| formula | symmetry | case | functional | remark | highest phonon wavenumber at q = 0 (without LO–TO splitting) [cm^-1] | expt. |
|---|---|---|---|---|---|---|
| ZrTiAu | I4mm, No. 107 | - | PBEsol | without LO-TO splitting | 256 | - |
| InBNP | R3m, No. 160 | pressurized to 5 GPa | PBEsol | without LO-TO splitting | 980 | - |
| AgSnF6 | P-1, No. 2 | - | r2SCAN | without LO-TO splitting | 598 | - |
| LiLu2RuO6 | P21/c, No. 14 | - | PET-OMat-S (machine-learned potential) | without LO-TO splitting | 660 | - |
| pyrite-type SiO2 | Pa-3 | - | r2SCAN | without LO-TO splitting | 832 | SiO2 (rutile (stishovite), P42/mnm): highest zone-centre phonon 967 cm⁻¹ (Raman scattering) |
| Hg5S4Se | Cm, No. 8 | - | r2SCAN | without LO-TO splitting | 278 | - |
| caesium lead bromide | R-3c, No. 167 | biaxially strained by -3% in the (0001) plane | PBEsol | without LO-TO splitting | 164 | - |
| Be4Se3O | P-43m, No. 215 | -1% uniaxial strain parallel to [110] | PBEsol | without LO-TO splitting | 651 | - |
| InAl5P3N3 | P3m1, No. 156 | - | PET-MAD-S 1.6 (machine-learned potential) | without LO-TO splitting | 737 | - |
| CaRu2GeAs | I4mm | -0.5% biaxial strain in the (100) plane | r2SCAN | without LO-TO splitting | 287 | - |
| Pt4Pd3Si | I4/mmm, No. 139 | shear strain of +3.38% between the [110] and [001] directions | r2SCAN | without LO-TO splitting | 254 | - |
| Ba2Ag2SeTeF2 | P4mm, No. 99 | (100)-plane biaxial strain: +3%, cell clamped out of plane | PBEsol | without LO-TO splitting | 234 | - |
| WInO4 | P21/c | -3.6% uniaxial strain along [100] | SevenNet-0 (machine-learned potential) | without LO-TO splitting | 746 | - |
| FeMn4 | I4/m, No. 87 | keeping the FeNi4 lattice | MEAM (force field) | without LO-TO splitting | 248 | - |
| Al4PAsSb2 | R3m, No. 160 | - | PET-MAD-S 1.6 (machine-learned potential) | without LO-TO splitting | 421 | - |
| Sc2RuPt | P4/mmm, No. 123 | biaxially strained by +1% in the (100) plane | r2SCAN | without LO-TO splitting | 326 | - |
| Cs2NaAlCl6 | Fm-3m, No. 225 | - | r2SCAN | without LO-TO splitting | 326 | - |
| rock-salt scandium monoselenide | Fm-3m, No. 225 | (110)-plane biaxial strain: +1.5%, cell clamped out of plane | PBEsol | without LO-TO splitting | 236 | - |
| MoCo | P4/mmm, No. 123 | biaxially strained by +2% in the (001) plane | HSE06 | without LO-TO splitting | 240 | - |
| Pb4Mg3Se2Te5 | R3m, No. 160 | - | PET-MAD-S 1.6+D3(BJ) (machine-learned potential) | without LO-TO splitting | 274 | - |
| Mg2PtCu | Fm-3m, No. 225 | - | PBEsol | without LO-TO splitting | 305 | - |
| TiAg | Pm-3m, No. 221 | - | SevenNet-0 (machine-learned potential) | without LO-TO splitting | 161 | - |
| LuRuSn | P4/nmm, No. 129 | - | HSE06 | without LO-TO splitting | 227 | - |
| La2NiAs2 | I4/mmm | - | r2SCAN | without LO-TO splitting | 331 | - |